crystal & space group & case & method & remark & result & lab value \\
\hline
MgAg$_{5}$ & R32, No. 155 & - & HSE06 hybrid DFT & - & near-Fermi-level density of states (DOS, window half-width ≈ 0.2 eV) 0.240 states/eV per atom & - \\
Pb$_{2}$Sc$_{3}$ & R$\bar{3}$m, No. 166 & - & r2SCAN-L & - & near-Fermi-level density of states (DOS, window half-width ≈ 0.2 eV) 1.263 states/eV per atom & - \\
ordered ZrTe$_{0.25}$S$_{0.75}$ & Pmm2, No. 25 & - & MACE-MPA-0 (machine-learned potential) & - & K$_{0}$ 140 GPa & - \\
K2PbSTe & P21/m & +1.2% shear strain between [100] and [010] & DFT (PBEsol) & - & strain energy E$_{s}$ 0.058 meV/atom; shearing stress 0.041 GPa & - \\
chalcopyrite ZnSiN$_{2}$ & - & - & DFT (PBEsol) & - & C13 167.7 GPa; C33 303.4 GPa; C44 171.5 GPa; VRH Poisson's ratio 0.261; isotropic aggregate V$_{P}$ 8.673 km s⁻¹; v$_{t}$ (polycrystal) 4.935 km s⁻¹ & - \\
GaAlN2 & P4/mmm & - & r2SCAN meta-GGA & - & unit cell dimension a 2.924 angstrom; length of lattice vector c 4.140 angstrom; crystallographic density D$_{x}$ 5.851 g/cm3; nearest-neighbor distance averaged over all atoms 2.068 angstrom; d$_{min}$(Ga–first shell) 2.068 angstrom; maximum first-shell bond length around gallium 2.070 angstrom & - \\
GaSBr & Pmn2$_{1}$, No. 31 & - & r2SCAN+D4 & doubtful & hole eff. mass (directional harmonic avg.) 1.210 m0 & - \\
RhSn2 & Fm-3m & - & SevenNet-0 (machine-learned potential) & - & isotropic aggregate V$_{P}$ 3.519 km s⁻¹; v$_{t}$ (polycrystal) 1.334 km s⁻¹; Debye temperature from elastic constants 160.5 K & - \\
Br2I2InKRb2 & P2/m, No. 10 & - & optB88-vdW & doubtful: it includes the strain energy of another functional's geometry & heat of formation -1.65 eV per atom & - \\
BeCsCl$_{3}$ & C2/m, No. 12 & - & PET-OMat-S (machine-learned potential) & - & volume 30.9 A^3/atom & - \\
TiZrGe$_{2}$O$_{8}$ & Immm, No. 71 & pressure: 10 GPa & r2SCAN meta-GGA & without LO-TO splitting & highest-frequency Γ mode without LO–TO splitting 883 cm-1 & - \\
SrO2 & C2/c & at 7.5 GPa & vdW-DF & - & volume 13.9 A^3/atom & SrO2 (I4/mmm) at ambient pressure: volume = 13.76 Å³/atom (diffraction) \\